Hf$_{2}$ScAs in Cmcm | SevenNet-l3i5 (machine-learned potential) | formation energy per atom -0.66 eV/atom
ordered In$_{0.5}$Ga$_{0.5}$VO$_{4}$ in P$\bar{1}$, SL with (m, n) = (2, 2) | r²SCAN | average distance d$_{avg}$ from Ga to the 6 nearest atoms 2.029 Å
Pd$_{8}$Co$_{2}$PtFe in Pm | MACE-MPA-0 (machine-learned potential) | formation energy per atom -0.02 eV/atom
Ga2Al2PAs3 in Pmm2 | r2SCANh | calculated band gap E$_{g}$ 2.06 eV
Hg2Mg4S2Te3Se in Cm | PBEsol | mean atomic volume 28.9 Å3/atom
AlAg$_{3}$ in Pmmn | SevenNet-l3i5 (machine-learned potential) | mean atomic volume 17.3 Å3/atom
Cu2CdGeS4 in I-42m | r²SCAN | formation energy per atom -0.53 eV/atom
Pd$_{6}$CoZn in P$\bar{6}$m2, SL with (m, n) = (1, 1) | HSE06 (remark: doubtful: it includes the strain energy of another functional's geometry) | formation energy per atom -0.29 eV/atom
W$_{2}$TiTa in Pmma, SL with (m, n) = (2, 2) | r²SCAN | formation energy per atom 0.02 eV/atom
ZnAs2 in I4122 | PBEsol | bulk elastic modulus 55 GPa [experiment: ZnAs2 (P21/c): bulk modulus = 56 GPa]
Rh$_{3}$Zn$_{3}$Ti$_{2}$ in R$\bar{3}$m, SL with (m, n) = (1, 1) | PET-OMat-S (machine-learned potential) | formation energy per atom -0.47 eV/atom
AuRbC$_{2}$ in P4$_{2}$/mmc | PBEsol+D3(BJ) | calculated band gap E$_{g}$ 2.16 eV
Ga$_{2}$In$_{2}$PN$_{2}$Sb in C2, SL with (m, n) = (1, 1) | HSE06 | calculated band gap E$_{g}$ 0.51 eV
CoPt3Al2 in Cm | PBEsol | density ρ 14.01 g/cm^3 | mean nearest-neighbor separation 2.526 Å | lattice constant a 11.18 Å | length of lattice vector b 2.788 Å | unit cell dimension c 5.431 Å | lattice angle β of the conventional cell 102.0 degrees
tetragonal Mo$_{2}$B | r2SCAN+rVV10 | formation energy per atom -0.34 eV/atom [experiment: formation enthalpy = -106.8 kJ/mol (tetragonal)]
Ti$_{3}$Sb in Cmcm | SCAN (remark: doubtful: it includes the strain energy of another functional's geometry) | formation energy per atom -0.42 eV/atom
ordered Hf$_{0.5}$Zr$_{0.5}$GaSn$_{2}$ in Cmme, SL with (m, n) = (2, 2) | PBEsol | formation energy per atom -0.24 eV/atom
MgZnPN3 in Cm, 2 + 2 superlattice | HSE06 | density ρ 4.242 g/cm^3 | mean nearest-neighbor separation 1.762 Å | lattice constant a 5.534 Å | length of lattice vector b 9.516 Å | unit cell dimension c 9.673 Å | lattice angle β of the conventional cell 90.10 degrees
ordered Sr$_{0.5}$Ca$_{0.5}$GeN in P4mm, SL with (m, n) = (1, 1) | MACE-MPA-0 (machine-learned potential) | formation energy per atom -0.62 eV/atom
AcHClI in R3m | PET-MAD-S 1.6+D3(BJ) (machine-learned potential) | mean atomic volume 27.1 Å3/atom
ordered BaAl$_{0.5}$Ga$_{0.5}$SnH in P3m1, SL with (m, n) = (1, 1) | r2SCAN+D3(BJ) | electron band mass 0.08 m_0
ordered Cu$_{2}$GeSe$_{1.5}$S$_{1.5}$ in Pmm2, SL with (m, n) = (1, 1) | r²SCAN | mean atomic volume 19.9 Å3/atom
Ti$_{4}$GeC$_{2}$P in P$\bar{6}$m2 | PBEsol+DMFT | max. long-lived d moment (PM state) 0.070 μB | maximum instantaneous local moment of a d shell 1.558 μB | effective mass enhancement 1.106
Pd$_{3}$Hf in Pm$\bar{3}$m | RPA@r2SCAN | formation energy per atom -0.91 eV/atom [experiment: Pd3Hf (P63/mmc): formation enthalpy = -354 kJ/mol, or -0.917 eV per atom]
ordered Sr$_{0.5}$Ca$_{0.5}$AgAs$_{0.5}$P$_{0.5}$ in P3m1, SL with (m, n) = (1, 1) | r²SCAN | orientationally averaged effective hole mass (harmonic average) 0.067 m_0 | G$_{VRH}$ 36.26 GPa | E$_{VRH}$ 90.90 GPa | ν$_{VRH}$ 0.253 | longitudinal wave speed c$_{L}$ in a polycrystal 4.491 km s⁻¹ | shear sound speed (polycrystalline) 2.581 km s⁻¹
TaSeS in R3m, 1 + 1 superlattice | LDA | calculated band gap E$_{g}$ 0.00 eV [experiment: TaSeS (phase not stated): band gap = 0 eV (a metal, no gap)]
NiCr$_{2}$B$_{2}$ in Immm | MACE-MPA-0 (machine-learned potential) | formation energy per atom -0.36 eV/atom
ZnNi$_{2}$Fe$_{2}$Ta in Imm2, SL with (m, n) = (1, 1) | mBEEF | N(E) within ~0.4 eV of E$_{F}$ 0.788 states/eV per atom | near-E$_{F}$ spin polarization -31.94 % | maximum site-projected spin moment 2.323 μB
ordered MgSe$_{0.5}$S$_{0.5}$ in Pca2$_{1}$, SL with (m, n) = (2, 2) | HSE06 | calculated band gap E$_{g}$ 3.95 eV
La2NiPtGe4 in Amm2, 1 + 1 superlattice | PBEsol | N(E) within ~0.4 eV of E$_{F}$ 0.420 states/eV per atom
AlTiZrHfN in Pmma, SL with (m, n) = (2, 2) | PBEsol | formation energy per atom -1.04 eV/atom
Zr6Si2BC in Amm2, 2 + 2 superlattice | r2SCAN-L (remark: doubtful: it includes the strain energy of another functional's geometry) | formation energy per atom -0.74 eV/atom